First-principles data

TlI (thallium iodide), sheet, in-plane ε_xx = ε_yy = +0.5%
functional: SevenNet-0 (machine-learned potential)
remark: without LO-TO splitting
highest phonon wavenumber at q = 0 (without LO–TO splitting): 78 cm^-1

Ba2AgSb (barium silver antimonide) in Fm-3m
functional: DFT (LDA)
remark: without LO-TO splitting
highest phonon wavenumber at q = 0 (without LO–TO splitting): 101 cm^-1

Cs2SnF6 (cesium tin fluoride) in Fm-3m
functional: DFT-PBEsol
remark: without LO-TO splitting
highest phonon wavenumber at q = 0 (without LO–TO splitting): 540 cm^-1

Sc2AlN3 (scandium aluminum nitride) in C2/m
functional: PET-OMAD-S (machine-learned potential)
remark: without LO-TO splitting
highest phonon wavenumber at q = 0 (without LO–TO splitting): 669 cm^-1

cubic ZrN, uniaxially strained by +1.5% along [001]
functional: MACE-MPA-0 (machine-learned potential)
remark: without LO-TO splitting
highest phonon wavenumber at q = 0 (without LO–TO splitting): 414 cm^-1

Al2CO in P-6m2
functional: DFT-PBEsol
remark: without LO-TO splitting
highest phonon wavenumber at q = 0 (without LO–TO splitting): 754 cm^-1

orthorhombic MgGeN2 in Pna21, -1.5% biaxial strain in the (001) plane
functional: DFT-PBE
remark: without LO-TO splitting
highest phonon wavenumber at q = 0 (without LO–TO splitting): 757 cm^-1

Ca4As2S in P3m1
functional: DFT-PBEsol
remark: without LO-TO splitting
highest phonon wavenumber at q = 0 (without LO–TO splitting): 308 cm^-1

GeAlAsSe in P4/mmm
functional: PET-OMat-S (machine-learned potential)
remark: without LO-TO splitting
highest phonon wavenumber at q = 0 (without LO–TO splitting): 148 cm^-1

ordered Mg0.75Zn0.25Se in Cmmm
functional: SevenNet-0 (machine-learned potential)
remark: without LO-TO splitting
highest phonon wavenumber at q = 0 (without LO–TO splitting): 292 cm^-1

intermetallic AgCu3Co2Sn2 in Amm2
functional: MACE-MPA-0 (machine-learned potential)
remark: without LO-TO splitting
highest phonon wavenumber at q = 0 (without LO–TO splitting): 204 cm^-1

Pb3ZnS2Se2 in P3m1
functional: MACE-MPA-0 (machine-learned potential)
remark: without LO-TO splitting
highest phonon wavenumber at q = 0 (without LO–TO splitting): 242 cm^-1

intermetallic Li2AuGa in F-43m, under 10 GPa
functional: DFT-r2SCAN
remark: without LO-TO splitting
highest phonon wavenumber at q = 0 (without LO–TO splitting): 453 cm^-1

MnSnNP in P3m1
functional: MACE-MPA-0 (machine-learned potential)
remark: without LO-TO splitting
highest phonon wavenumber at q = 0 (without LO–TO splitting): 454 cm^-1

sphalerite (ZnS)
functional: DFT-PBEsol
remark: without LO-TO splitting
highest phonon wavenumber at q = 0 (without LO–TO splitting): 280 cm^-1
measured: highest zone-centre phonon = 276.9 cm⁻¹ (inelastic neutron scattering at room temperature)

PdAuBi4Sb4 (palladium gold bismuth antimonide) in C222
functional: MACE-MPA-0 (machine-learned potential)
remark: without LO-TO splitting
highest phonon wavenumber at q = 0 (without LO–TO splitting): 113 cm^-1

rutile-type MnF2, +3.6% isotropic strain within the (001) plane
functional: PW91
remark: not the ground state; without LO-TO splitting
highest phonon wavenumber at q = 0 (without LO–TO splitting): 451 cm^-1
measured: unstrained MnF2 (P42/mnm): highest zone-centre phonon = 476 cm⁻¹ (polarized Raman scattering at room temperature)

4H-SiC in P6_3mc, +1.5% (0001) biaxial strain, out-of-plane dimension fixed
functional: non-SCC DFTB (tight binding)
remark: without LO-TO splitting
highest phonon wavenumber at q = 0 (without LO–TO splitting): 765 cm^-1
measured: unstrained SiC (3C (zinc blende), F-43m): highest zone-centre phonon = 797.5 cm⁻¹ (292 K, FTIR reflectance)

Ta4CoAl7 in Imm2
functional: MACE-MPA-0 (machine-learned potential)
remark: without LO-TO splitting
highest phonon wavenumber at q = 0 (without LO–TO splitting): 343 cm^-1

ordered FeGe0.25Si0.75 in R3
functional: PET-OMat-S (machine-learned potential)
remark: without LO-TO splitting
highest phonon wavenumber at q = 0 (without LO–TO splitting): 448 cm^-1

TiWC in P3m1
functional: SevenNet-l3i5 (machine-learned potential)
remark: without LO-TO splitting
highest phonon wavenumber at q = 0 (without LO–TO splitting): 561 cm^-1

SnGe4Si in P3m1, -0.75% isotropic strain within the (11-20) plane
functional: MACE-MPA-0 (machine-learned potential)
remark: without LO-TO splitting
highest phonon wavenumber at q = 0 (without LO–TO splitting): 330 cm^-1

SnPbGe2 (tin lead germanide) in Pmm2
functional: PET-OMAD-S (machine-learned potential)
remark: without LO-TO splitting
highest phonon wavenumber at q = 0 (without LO–TO splitting): 225 cm^-1

intermetallic TiAl2 in Fm-3m, in the PtAl2 lattice
functional: PET-OMat-S (machine-learned potential)
remark: without LO-TO splitting
highest phonon wavenumber at q = 0 (without LO–TO splitting): 384 cm^-1